{"formula": "GeSiN2O", "sg": "Cc", "xc": "HSE06+D3(BJ)-ATM", "theoretical lowest direct bandgap [eV]": 5.462}
{"formula": "Ta2AlGe", "sg": "Immm", "xc": "PBEsol", "density of electronic states g(E) within roughly 0.2 eV on either side of the Fermi level [states/eV per atom]": 0.476, "avg. Fermi velocity vF [10⁵ m/s]": 5.389}
{"formula": "cubic SrTiO₃", "case": "+3% biaxial strain in the (001) plane", "xc": "LDA", "lowest zone-centre optic mode frequency (negative when imaginary) [cm⁻¹]": -201.0}
{"formula": "rhombohedral MgCdSSe", "sg": "R3m, rhombohedral", "case": "+2.25% uniaxial strain along [11-20]", "xc": "PBEsol", "unit-cell edge length c [angstrom]": 20.17, "density ρ [g/cm³]": 4.033, "mean distance to the closest neighbouring atom [angstrom]": 2.495, "smallest first-neighbour distance of sulfur [angstrom]": 2.441, "longest S–neighbour distance in the first coordination sphere [angstrom]": 2.551, "mean transverse normal strain [%]": -0.834}
{"formula": "tetragonal ErCoAuB₂", "sg": "I4̄m2, tetragonal", "xc": "PBEsol", "magnetic moment per atom [μB/atom]": 0.53}
{"formula": "tetragonal RhPd", "sg": "P4/mmm, tetragonal", "case": "-1.2% uniaxial strain along [110]", "xc": "PBEsol", "mean transverse normal strain [%]": 0.448}
{"formula": "2H delafossite CuAlO₂", "xc": "PBE", "remark": "without LO-TO splitting", "highest-frequency Γ mode without LO–TO splitting [cm⁻¹]": 813, "measured": "CuAlO2 (delafossite, R-3m): highest zone-centre phonon 767 cm⁻¹ (powder, Raman spectroscopy)"}
{"formula": "orthorhombic TiWAl₄", "sg": "Amm2, orthorhombic", "xc": "PBE", "density of electronic states g(E) within roughly 0.2 eV on either side of the Fermi level [states/eV per atom]": 0.620}
{"formula": "hexagonal Bi₂InGaO₆", "sg": "P6̄m2, hexagonal", "xc": "PBE", "theoretical energy band gap [eV]": 1.34}
{"formula": "hexagonal BN", "sg": "P6₃/mmc, hexagonal", "case": "+1% biaxial strain in the (0001) plane, other dimensions held", "xc": "vdW-DF-C09", "remark": "doubtful", "hole conductivity effective mass (directional harmonic mean) [m_0]": 1.114}
{"formula": "tetragonal CsRb₂Ni₂F₇", "sg": "I4/mmm, tetragonal", "xc": "PBE+U", "volume per atom [Å3/atom]": 16.4}
{"formula": "rhombohedral MnB₂VO₆", "sg": "R3̄, rhombohedral", "case": "+3.38% shear strain between [11-20] and [1-100]", "xc": "MACE-MPA-0 (machine-learned potential)", "energy relative to the unstrained structure [meV/atom]": 2.743, "stress in shear [GPa]": 2.663}
{"formula": "orthorhombic PbSe", "sg": "Cmcm, orthorhombic", "case": "-1.2% uniaxial strain along [100]", "xc": "LDA", "volume per atom [Å3/atom]": 27.2, "measured": "unstrained PbSe (Fm-3m): volume 28.67 Å³/atom (298 K, diffraction)"}
{"formula": "MnP-type PdGe", "xc": "r2SCAN", "theoretical energy band gap [eV]": 0.00}
{"formula": "α-GaPO₄", "sg": "P3₁21, trigonal", "case": "+1% biaxial strain in the (0001) plane", "xc": "PBE", "energy relative to the unstrained structure [meV/atom]": 0.285, "mean in-plane stress (negative in compression) [GPa]": 0.663}
{"formula": "cubic Li₃La", "sg": "Pm3̄m, cubic", "xc": "PBEsol", "remark": "without LO-TO splitting", "highest-frequency Γ mode without LO–TO splitting [cm⁻¹]": 274}